Crystal, Symmetry, Case, Method, Remark, Result, lab value
TiLa2PbO6, "R-3, #148", -, SevenNet-0 (machine-learned potential), -, formation energy -2.85 eV per atom, -
Zn3Mg3S2Te4, "P1, #1", -, r2SCAN+rVV10, -, energy of mixing from Zn3STe2 and Mg3STe2 in the Imm2 structure 36.55 meV/atom, -
CGe7, "Pmm2, #25", -, r2SCAN, -, density of states within about 0.2 eV of the Fermi level 0.048 states/eV per atom, -
AgCuYCa, "F-43m, #216", in the unit cell of CaYAuAg, PBEsol, -, "density of states within about 0.2 eV of the Fermi level 0.736 states/eV per atom; mean Fermi velocity 5.222 10⁵ m/s; Drude plasma energy (mean over directions) 5.295 eV; resistivity times mean free path, ρλ (mean over directions) 10.02 10⁻¹⁶ Ω m²", -
GaBaPO, "P3m1, #156", -, r2SCAN, without LO-TO splitting, highest zone-center phonon frequency 568 cm⁻¹, -
In2CuAgSe4, "I-4, #82", "[001], [100] shear strain component = +4.5%", r2SCAN, -, energy relative to the unstrained cell 4.168 meV/atom; shear stress 1.134 GPa, -
Zn2MgF6, "P-31m, #162", -, SevenNet-l3i5+D3(BJ) (machine-learned potential), -, formation energy -2.74 eV per atom, -
NiSi2, "Fm-3m, #225", "(111) biaxial strain, ε = +1.2%", r2SCAN+rVV10, -, volume 13.1 Å³ per atom, unstrained NiSi2 (Fm-3m): volume = 13.17 Å³/atom (diffraction)
Hf3Sr2O8, "C2/m, #12", -, PBEsol, -, hole mass (harmonic mean over directions) 2.548 m_e; shear modulus (Hill average) 50.15 GPa; Young's modulus (Hill average) 131.7 GPa; highest zone-centre vibration of the computed cell 649.2 cm⁻¹; Poisson's ratio (Hill average) 0.313; longitudinal speed of sound in a polycrystal 5.065 km/s, -
Cu3NaSSe, "P3m1, #156", -, PBEsol, -, bulk modulus 25 GPa, -
AlFe3V2, "P4/mmm, #123", -, r2SCAN, -, volume 11.6 Å³ per atom, -
Sn2FeLiO6, "R3, #146", -, MACE-MPA-0 (machine-learned potential), not the ground state, elastic constant C44 57.41 GPa; Poisson's ratio (Hill average) 0.289; longitudinal speed of sound in a polycrystal 6.160 km/s; transverse speed of sound in a polycrystal 3.356 km/s; elastic Debye temperature 492.5 K, -
In2N, P63mc, -, r2SCAN+SOC, -, volume 17.2 Å³ per atom, -
MgBe2ZnSe4, P-42m, -, PBEsol+U, -, static dielectric constant 8.5, -
Pd4GeSi, P4/mmm, -, PBEsol, -, lowest optical phonon at the zone centre (negative if imaginary) 102.1 cm⁻¹; resistivity from phonons at 300 K (in the basal plane) 8.284 μΩ cm; resistivity from phonons at 300 K (along c) 5.443 μΩ cm; electron-phonon coupling constant λ 0.289; electrons' mean free path at 300 K 19.85 nm, -
A15 AuTa3, -, "(001) biaxial strain, ε = +0.5%", MACE-MPA-0 (machine-learned potential), -, "energy relative to the unstrained cell 0.831 meV/atom; mean in-plane stress, positive in tension 1.516 GPa", -
Fe2CoSn, F-43m, -, PBEsol, -, volume 12.8 Å³ per atom, -
ScSF, "Pnma, #62", -, WC, -, theoretical band gap 1.96 eV, -
t-HfO2, -, "(110) biaxial strain, ε = -3%", r2SCAN, -, "energy relative to the unstrained cell 32.14 meV/atom; mean in-plane stress, positive in tension -16.43 GPa", -
Mg5S4Te, I-4m2, -, PBEsol, -, elastic constant C13 47.14 GPa; elastic constant C33 58.09 GPa; elastic constant C44 22.25 GPa; Poisson's ratio (Hill average) 0.364; longitudinal speed of sound in a polycrystal 5.360 km/s; transverse speed of sound in a polycrystal 2.477 km/s, -
PtHfSi, "Pnma, #62", -, BEEF-vdW, -, formation energy -1.06 eV per atom, -
VSiGe, "P3_212, #153", -, AM05, -, density of states within about 0.4 eV of the Fermi level 0.495 states/eV per atom; energy of mixing from VGe2 and VSi2 in the P6222 structure 35.52 meV/atom, -
NaPt2S3, R-3m, -, LDA, -, mean electron effective mass 0.37 electron masses, -
ScTaGa, P4/nmm, -, TM, doubtful, density of states within about 0.2 eV of the Fermi level 0.576 states/eV per atom, -